First-principles data

WRu3 in R-3m / r2SCAN+rVV10 / DOS near EF (about ±0.2 eV): 1.424 states/eV per atom / average electron speed at the Fermi level: 3.290 10⁵ m/s
SnGeSi14 in P-42m / MACE-MPA-0 (machine-learned potential) / lowest zone-center optical phonon frequency (negative if imaginary): 86.94 cm-1
SrBiO2I in Cmcm, -1.5% uniaxial strain along [100], other dimensions held / PBEsol+D3 / hole effective mass mh* harmonically averaged over directions: 1.628 m_0 / ΔE vs. the undeformed cell: 1.877 meV atom⁻¹ / uniaxial stress (tension positive): -1.849 GPa
CsPbI2Br perovskite in P4/mmm / PET-OMAD-S (machine-learned potential) / volume: 46 Å3/atom; vs experimental value: CsPbI2Br (P21/m): volume 48.16 Å³/atom (295 K, diffraction)
Mg2CdZnTe4 in Pm / PET-OMat-S (machine-learned potential) (remark: without LO-TO splitting) / highest optical phonon frequency at Γ: 264 cm-1
rutile WO2 in P42/mnm, -0.8% biaxial strain in the (001) plane / PET-MAD-S 1.6 (machine-learned potential) / volume: 11 Å3/atom; vs experimental value: unstrained WO2 (P21/c): volume 11.09 Å³/atom (diffraction)
WMoTe4 in P-6m2 / GLLB-SC / electron effective mass: 0.48 m_0
Ga2PAs in Cmm2, -3% uniaxial strain along [100] / GFN1-xTB (tight binding) / ΔE vs. the undeformed cell: 6.420 meV atom⁻¹ / uniaxial stress (tension positive): -3.024 GPa
NbMo3S7Se in P3m1, at 4 GPa / PBE+D3(BJ) / volume: 17 Å3/atom
LiAlTi2O6 in Pmm2 / SevenNet-l3i5 (machine-learned potential) (remark: without LO-TO splitting) / highest optical phonon frequency at Γ: 939 cm-1
La2Ni2Ga3Al in Amm2, +3% biaxial strain in the (010) plane / MACE-MPA-0 (machine-learned potential) / volume: 21 Å3/atom
ScCu2GaO4 in P-3m1 / GGA-PBEsol / computed smallest valence-to-conduction band gap at the same k-point: 1.532 eV
TaSn4S10 in P-3m1, -1.6% uniaxial strain along [1-100] / rVV10 / mean lateral strain ε_lat: 0.457 %
WMoS3Se in P3m1, +0.8% biaxial strain in the (0001) plane / PBE+D3(BJ) / computed bandgap: 0.6 eV
CoAgAl in P3m1, on the lattice of CoCuAl / GGA-PBE / DOS near EF (about ±0.2 eV): 0.691 states/eV per atom / average electron speed at the Fermi level: 3.619 10⁵ m/s / spin polarisation near the Fermi level: -21.96 % / largest single-site spin moment (m_max): 0.723 Bohr magnetons / free-carrier plasma energy averaged over all directions: 5.206 eV / Drude plasma frequency for light polarized in the basal plane: 5.111 eV
1T-TiSe2 in P-3m1, +1% biaxial strain in the (0001) plane, other dimensions held / r²SCAN / DOS near EF (about ±0.2 eV): 0.225 states/eV per atom / average electron speed at the Fermi level: 3.678 10⁵ m/s